{"compound": "monoclinic Al3 As1 In1 Sb3", "space_group": "Cm, no. 8", "method": "PET-OMat-S (machine-learned potential)", "volume [Å³ per atom]": 30}
{"compound": "rhombohedral Ga1 Gd1 Ir3 Y1", "space_group": "R3m, no. 160", "system": "pressurized to 8 GPa", "method": "r2SCAN+SOC", "net magnetic moment μ [μ_B/atom]": 1.2}
{"compound": "wakefieldite (YVO4)", "method": "DFT-r2SCAN", "lattice parameter along the a axis [Å]": 7.128, "c-axis lattice parameter [Å]": 6.285, "mass per unit volume [g/cm^3]": 4.240, "average distance from each atom to its closest neighbor [Å]": 1.806, "observed": "a = 7.119, c = 6.29 Å (X-ray powder diffraction), density = 4.23 g/cm³ (single crystal, 300 K)"}
{"compound": "tetragonal ordered PdIn0.5Al0.5", "space_group": "P4/mmm, no. 123", "method": "SevenNet-l3i5 (machine-learned potential)", "remark": "without LO-TO splitting", "highest-frequency Γ mode without LO–TO splitting [cm-1]": 279}